Calculated properties

LDA predicts that a sheet of orthorhombic GeS (Pnma) (4 layers) has a hole mass (harmonic mean over directions) of 0.340 m_e.

GGA-PBEsol predicts that C_{N} in δ-TiN (1 of 16 replaced) has a density of states within about 0.4 eV of the Fermi level of 0.401 states/eV per atom.

PBE+D3(BJ) predicts that orthorhombic B₅N₂P₃(0 1 0) surface (No. 44) (14.8 Å slab) (remark: doubtful: it includes the strain energy of another functional's geometry) has a surface energy of 2.1 J/m².

SevenNet-0 (machine-learned potential) predicts that N substituting for O in TiO2-II (Pbcn) (1 in 16) has a substitution energy of 4.4 eV.

PET-MAD-S 1.6 (machine-learned potential) gives monoclinic In₈Al₂P₆Sb₃As (No. 6) a volume of 27 Å³ per atom.

r2SCAN+rVV10 gives a freestanding sheet of trigonal Hf₃SnSe₈ (No. 164) (number of layers: 2) a density of states within about 0.2 eV of the Fermi level of 0.077 states/eV per atom.

PET-OMat-S+D3(BJ) (machine-learned potential) predicts that a freestanding sheet of monoclinic Mg₂ZnCl₆ (No. 12) (1L nanosheet) has a formation energy of -1.8 eV per atom.

GGA-PBE gives trigonal Hg₂Zn₂S₃Se (No. 156) a lattice constant a of 4.074 Å and a lattice constant c of 27.06 Å.

GGA-PBE predicts that hexagonal GaP(11-20) surface (9.7 Å slab) has a computed smallest direct gap of 1.849 eV. Experiment gives GaP (P63mc) a band gap of 2.19 eV (nanostructure, film, 10 K, photoluminescence excitation).

GGA-PBE gives orthorhombic Hg₂ZnTe₃ (No. 44) a formation energy of -0.3 eV per atom.

GGA-PBEsol gives monoclinic NaSbO₂ (No. 15) (remark: doubtful) a mean electronic relative permittivity of 4.700 and a long-wavelength refractive index (mean over directions) of 2.168.

revPBE gives FeSe2 (Pa-3) (remark: doubtful) a density of states within about 0.4 eV of the Fermi level of 0.157 states/eV per atom.